Calculated properties

GaAlPAs (#25), (100) plane strained biaxially by +2.25% | GW (G0W0 from r2SCAN) | calculated energy band gap 1.8 eV
ScPt2Ag (P4/mmm) | r2SCAN-L | calculated energy band gap 0.0 eV
ReTe2Cl12 (#2), +1.2% axial strain in the [001] direction | HSE | calculated energy band gap 2.3 eV
FeAl (Pm-3m) | PBEsol+DMFT | calculated energy band gap 0.0 eV [experiment: band gap = 0 eV (metallic, no gap)]